Simulation summary

Q: What does DFT-r2SCAN give for orthorhombic ordered TiGe0.5Si1.5 in Amm2?
A: The volume is 15 Å³/atom.

Q: What does DFT-PBEsol give for cubic NaSr3O3F in I-43m?
A: The volume is 16 Å³/atom.

Q: What does DFT-r2SCAN give for lithium tungstate-I?
A: The volume is 14 Å³/atom.
Measurements on it find a volume of 13.61 Å³/atom (diffraction).

Q: What does DFT-PBEsol give for trigonal CsMg6Ti11Cd3ZnB30 in P31m?
A: The volume is 12 Å³/atom.

Task: estimate the DFT-r2SCAN result for Zr2TaC3 in P-3m1.
Answer: volume 12 Å³/atom

Q: What does DFT-r2SCAN give for rhombohedral Ca15CdIn31AlO64 in R3m?
A: The volume is 14 Å³/atom.

Q: What does DFT-HSE06 give for MgZn2O3 in P63mc?
A: The volume is 12 Å³/atom.

Q: What does DFT-r2SCAN give for monoclinic Hf9N10 in P2/m?
A: The volume is 12 Å³/atom.

Task: estimate the PBE0 result for triclinic ordered Ba0.5Ca0.5O2 in P-1 (spin-restricted).
Answer: volume 15 Å³/atom

Task: estimate the r2SCAN+rVV10 result for hexagonal CsNb3SnSb4 in P6/mmm.
Answer: volume 30 Å³/atom

Task: estimate the DFT-r2SCAN result for cubic Sc2NiIr in Fm-3m.
Answer: volume 16 Å³/atom

Q: What does HSE06+D3 give for orthorhombic KMg2BiTe in Pnma?
A: The volume is 31 Å³/atom.

Task: estimate the r2SCAN+rVV10 result for monoclinic ordered MgSnAs0.5P1.5 in C2.
Answer: volume 25 Å³/atom

Task: estimate the DFT-r2SCAN result for tetragonal Ru2TiAl in P4/mmm.
Answer: volume 14 Å³/atom

Task: estimate the r2SCANh result for triclinic PbLa3Mo6O24 in P1.
Answer: volume 15 Å³/atom

Q: What does DFT-r2SCAN give for rhombohedral Zr10C5As6 in R-3m?
A: The volume is 17 Å³/atom.

Task: estimate the r2SCAN+rVV10 result for Na2Li2MgB4 in P-3m1.
Answer: volume 15 Å³/atom

Task: estimate the DFT-r2SCAN result for orthorhombic Li2Al2SiAs4 in Pnma.
Answer: volume 21 Å³/atom

Q: What does DFT-r2SCAN give for orthorhombic Mn4GeP in Pnma?
A: The volume is 14 Å³/atom.

Task: estimate the r2SCAN+rVV10 result for tetragonal GaCr8Te16 in P-4m2.
Answer: volume 27 Å³/atom

Q: What does DFT-r2SCAN give for tetragonal Ti6V4Fe3Ir3Bi2 in I-4m2?
A: The volume is 16 Å³/atom.

Task: estimate the DFT-r2SCAN result for tetragonal KBe4P3 in P4/mmm.
Answer: volume 16 Å³/atom

Task: estimate the DFT-r2SCAN result for orthorhombic Sr23HgZr4O32 in Amm2.
Answer: volume 17 Å³/atom

Task: estimate the DFT-r2SCAN result for tetragonal MnFe4Hg in P4/nmm.
Answer: volume 14 Å³/atom

Q: What does DFT-HSE06 give for orthorhombic silicon carbide in Ima2?
A: The volume is 10 Å³/atom.
Measurements on SiC (R3m) find a volume of 10.33 Å³/atom (diffraction).

Q: What does DFT-HSE06 give for monoclinic LiAgZnGeO4 in Pc?
A: The volume is 12 Å³/atom.

Task: estimate the DFT-HSE06 result for tetragonal LaRhC2 in P41.
Answer: volume 15 Å³/atom

Task: estimate the r2SCAN+rVV10 result for BaPdCu in Imma.
Answer: volume 21 Å³/atom

Q: What does DFT-r2SCAN give for tetragonal BaNi2AsP in I4mm?
A: The volume is 19 Å³/atom.

Q: What does DFT-r2SCAN give for orthorhombic Co2NiGe3 in Pnma?
A: The volume is 13 Å³/atom.

Q: What does DFT-r2SCAN give for orthorhombic Co3Pt in Amm2?
A: The volume is 12 Å³/atom.

Task: estimate the DFT-HSE06 result for Lu(NH2)3 in R-3c.
Answer: volume 9 Å³/atom